Computed values

Cu2ZnSnS4 (space group I-4), +1% uniaxial strain along [001] by PBEsol (remark: doubtful: the gap is so narrow that the bands may be crossed or inverted) => calculated lowest direct bandgap 0.123 eV
CoCuSn2 (space group I-4m2) by LDA => E_f 0.2 eV/atom
Cd3Zn4Se7 (space group R3m, rhombohedral), (0001)-plane biaxial strain: +1% by r2SCAN+D4 => strain energy Es 1.609 meV/atom, ⟨σ∥⟩ (tension positive) 1.019 GPa
cinnabar (mercury(II) sulfide), (11-20)-plane biaxial strain: -0.8% by r2SCAN+D3(BJ) => average volume per atom 24 A^3/atom [lab value: unstrained HgS (P3221): volume 23.55 Å³/atom (diffraction)]
Li3MoO3F3 (space group R3, rhombohedral), (0001)-plane biaxial strain: +1% by PBEsol (remark: without LO-TO splitting) => ω_max(Γ) 913 cm-1
CrMn2Si (space group Fm-3m, cubic) by PBEsol+DMFT => largest local d moment surviving at long times in the paramagnet 0.295 μ_B, instantaneous d-shell moment (maximum over sites) 1.891 μ_B, mass enhancement factor 1.392
K3NbO4 (space group Imm2, orthorhombic) by AM05 => conduction-band effective mass 0.64 m₀
Ca3Al2Te6 (space group R3, rhombohedral) by r2SCAN => density 3.691 g/cm^3, avg. NN distance rNN 2.741 angstrom, lattice parameter a 8.665 angstrom, lattice constant c 19.51 angstrom, average of the 4 shortest interatomic distances from the Ca site 3.049 angstrom
In2Ga2AlP5 (space group I-4m2) by SCAN+rVV10 => calculated E_gap 1.7 eV
ordered Al0.75In0.25P0.5As0.5 (space group Pmm2, orthorhombic) by LDA => average volume per atom 22 A^3/atom
ordered CdS0.4Se0.6 (space group R3m, rhombohedral) by PET-OMAD-S (machine-learned potential) => E_f -0.6 eV/atom
Cd3HgSe4 (space group R3m) by r2SCAN0 => average volume per atom 29 A^3/atom
ordered Ge0.125Si0.875 (space group Pmm2, orthorhombic) by r2SCAN => lattice parameter a 3.866 angstrom, b 7.729 angstrom, lattice constant c 5.462 angstrom, density 2.739 g/cm^3, avg. NN distance rNN 2.358 angstrom
WRe2S5Te (space group P3m1, trigonal) by r2SCAN+D3(BJ) (remark: without LO-TO splitting) => ω_max(Γ) 432 cm-1
TiRh2Ge (space group I4/mmm) by HISS => average volume per atom 14 A^3/atom
InGaAl4N6 (space group P3m1, trigonal) by PET-MAD-S 1.6 (machine-learned potential) => E_f -1.2 eV/atom
ordered In0.5Ga0.5Sb0.5P0.5 (space group Cm, monoclinic) by optB88-vdW (remark: doubtful: it includes the strain energy of another functional's geometry) => E_f -0.1 eV/atom
TiMo (space group Amm2, orthorhombic) by HSE06 => E_f -0.1 eV/atom
TaW2MoSi8 (space group Pmmm) by r2SCAN+D3(BJ) => density of states N(E) averaged over approximately EF ± 0.4 eV 0.197 states/eV per atom
Ba2Mn2FeCoP4 (space group C222, orthorhombic) by PET-OMat-S (machine-learned potential) => S-wave velocity of the polycrystalline material 2.825 km s⁻¹, Debye characteristic temperature from elastic data 352.6 K
ZrTe2S6 (space group C2/m, monoclinic), (001)-plane biaxial strain: -1% by r2SCAN0 => calculated lowest direct bandgap 2.195 eV
Cu2In3 (space group P-3m1, trigonal) by SCAN => calculated E_gap 0.0 eV
PtSiGe (space group Pmn21, orthorhombic) by HSE12 => calculated E_gap 0.0 eV
Sr2ZrO3F2 (space group P4/nmm, tetragonal), at the lattice parameters of Sr2TiO3F2 by HSE06 => calculated lowest direct bandgap 5.938 eV